DFT results

When Cd3MnSe4 (space group R3m) is calculated with HSE12s (remark: not the ground state), the theoretical band gap is 1.5 eV.

When Ge3O8Ti (space group C2/m, No. 12) is calculated with PBEsol, the mean atomic volume is 10 Å³ per atom.

Experimentally, unstrained Bi2Br9Cs3 (vacancy-ordered layered perovskite, P-3m1) has a highest zone-centre phonon of 190 cm⁻¹ (300 K, Raman spectroscopy). We ran r²SCAN on Bi2Br9Cs3 (space group P-3m1, No. 164) (+3% biaxial strain parallel to (0001)) (remark: without LO-TO splitting) and found that its highest optical phonon frequency at Γ is 187 1/cm.

We ran r2SCAN+D3(BJ)-ATM on Cs2LuS4Sc (space group P-3m1, No. 164) and found that its lowest q = 0 optical phonon frequency ν_opt (minus sign if imaginary) is 44.00 1/cm, its average high-frequency dielectric constant is 5.059, its n_∞ (orientational average) is 2.249 and its signed birefringence (n_ε − n_ω) is -0.158.

We ran AM05 on GaMg3O (space group Pm-3m, No. 221) (remark: without LO-TO splitting) and found that its highest optical phonon frequency at Γ is 385 1/cm.

When Ba2O5Sc2 (space group P4/mmm, No. 123) is calculated with CHGNet 0.3.0 (machine-learned potential), the mean atomic volume is 16 Å³ per atom.

We ran DD-RSH-CAM on BeCd2S4Zn (space group R3m, No. 160) and found that its theoretical direct band gap is 3.126 eV.

When Zn5S3TeSe (space group P1) is calculated with PBEsol, the formation energy is -0.7 eV per atom.

We ran PBEsol on AuBaSi3 (space group I4mm, No. 107) and found that its lowest q = 0 optical phonon frequency ν_opt (minus sign if imaginary) is 102.8 1/cm, its phonon-induced electrical resistivity parallel to the basal plane at 300 K is 11.74 micro-ohm cm, its phonon-induced electrical resistivity in the c direction at 300 K is 56.57 micro-ohm cm, its λ is 0.343 and its electron MFP at 300 K is 12.02 nm.

We ran Stillinger-Weber (force field) on Cd2S3SeZn2 (space group P1, No. 1) (remark: without LO-TO splitting) and found that its highest optical phonon frequency at Γ is 466 1/cm.

We ran r2SCAN+D3(BJ) on Zr2SnAsTe2 (space group P-4m2) and found that its ρ_calc is 7.576 g/cm³, its mean nearest-neighbor separation is 2.943 Å, its a-axis lattice constant is 4.012 Å, its c is 8.597 Å and its average Sn-site bond length (8 nearest neighbors) is 2.901 Å.

We ran PET-OMat-S (machine-learned potential) on Cd6S2SeTe3 (space group P3m1) and found that its G_VRH is 14.03 GPa, its Hill-averaged Young's modulus is 37.70 GPa, its elastic constant C11 is 62.70 GPa, its elastic constant C12 is 29.58 GPa, its elastic constant C13 is 26.85 GPa and its elastic constant C33 is 69.77 GPa.

We ran HSE06 on Na2RbS3SbSe (space group Cm, No. 8) (in the unit cell of CsNa2SbSeS3) and found that its theoretical band gap is 3.1 eV.

We ran BEEF-vdW on AgF6NaTi (space group P312, No. 149) and found that its mean atomic volume is 16 Å³ per atom.

When AgCuS (space group P63/mmc) (on the lattice of NaCuS) is calculated with HSE03 (remark: without LO-TO splitting), the highest optical phonon frequency at Γ is 215 1/cm.

When Cr2Hf3Mo6Zr (space group R3m, No. 160) is calculated with PBEsol, the average DOS within approximately ±0.4 eV of the Fermi level is 0.649 states/eV per atom, the G_VRH is 67.82 GPa, the Hill-averaged Young's modulus is 183.4 GPa, the highest Γ-point phonon frequency of the simulation cell is 347.0 1/cm, the mixing enthalpy with respect to R-3m Hf2Mo3Cr and R-3m Zr2Mo3Cr is -0.282 meV/atom and the Voigt-Reuss-Hill Poisson ratio ν_VRH is 0.352.